Calculated properties

Task: estimate the DFT (PBE) result for cubic TiCl2 (space group Fm-3m, No. 225).
Answer: computed band gap 0.98 eV

Q: What does bond-order (force field) give for GaAs (-4.5% biaxial strain in the (111) plane)?
A: The volume is 21.3 Å³ per atom.
Experimentally, unstrained GaAs (F-43m) has a volume of 22.59 Å³/atom (diffraction).

Task: estimate the SCAN result for cubic CdO (space group Fm-3m, No. 225).
Answer: density of states within about 0.2 eV of the Fermi level 0.015 states/eV per atom

Q: What does PET-OMAD-S (machine-learned potential) give for rock salt AgBr (at 8 GPa)?
A: The volume is 20.3 Å³ per atom.
When AgBr (Fm-3m) at ambient pressure is measured, the volume is 24.04 Å³/atom (diffraction).

Q: What does PW91 give for tetragonal RuCuTi2 (space group P4/mmm, No. 123) (on the lattice of RuCuAl2)?
A: The density of states within about 0.2 eV of the Fermi level is 0.908 states/eV per atom and the mean Fermi velocity is 2.700 10⁵ m/s.

Task: estimate the PET-OMAD-S (machine-learned potential) result for rhombohedral GeSi7 (space group R3m, No. 160).
Answer: shear modulus (Hill average) 49.12 GPa, Young's modulus (Hill average) 123.6 GPa, elastic constant C11 158.4 GPa, elastic constant C12 53.20 GPa, elastic constant C13 44.04 GPa and elastic constant C33 167.0 GPa

Q: What does PBE0@PBE give for rhombohedral GeSiC2 (space group R3m, No. 160)?
A: The computed band gap is 1.65 eV.

Q: What does DFT (PBEsol) give for CdTe (at 2 GPa)?
A: The hole mass (harmonic mean over directions) is 0.150 m_e.
As measured, CdTe (F-43m) at ambient pressure has a hole mass of 0.72 mₑ (of the heavy hole).

Q: What does DFT (r2SCAN) give for NiAs-type NiTe (space group P63/mmc)?
A: The volume is 18.3 Å³ per atom.
Experimentally, it has a volume of 18.15 Å³/atom (diffraction).

Q: What does DFT (PBEsol) give for cubic KAg3Br4 (space group Pm-3m, No. 221)?
A: The volume is 25.1 Å³ per atom.

Q: What does PET-OMAD-S (machine-learned potential) give for cubic TlI (space group Fm-3m, No. 225)?
A: The bulk modulus is 17 GPa.
Measurements on TlI (Cmcm) find a bulk modulus of 17.1 GPa.

Task: estimate the WC result for AgTiS2 (space group P-3m1).
Answer: density of states within about 0.2 eV of the Fermi level 0.617 states/eV per atom and mean Fermi velocity 3.331 10⁵ m/s

Task: estimate the DFT (PBEsol) result for tetragonal Sc2SeS (space group P4/mmm, No. 123).
Answer: volume 18.3 Å³ per atom

Q: What does DFT (PBEsol) give for CsCl-type CsBr (space group Pm-3m) (at 4 GPa) (remark: without LO-TO splitting)?
A: The highest zone-center phonon is 105 cm⁻¹.
In experiments on CsBr (Pm-3m) at ambient pressure, the highest zone-centre phonon is 76.39 cm⁻¹ (measured phonon dispersion).

Task: estimate the DFT (r2SCAN) result for ReB2-type OsB2.
Answer: density of states within about 0.2 eV of the Fermi level 0.308 states/eV per atom

Task: estimate the r2SCAN+D3(BJ) result for CaC2-I (space group I4/mmm) (at 15 GPa).
Answer: volume 13.2 Å³ per atom
As measured, CaC2 (P-1) at ambient pressure has a volume of 16.32 Å³/atom (diffraction).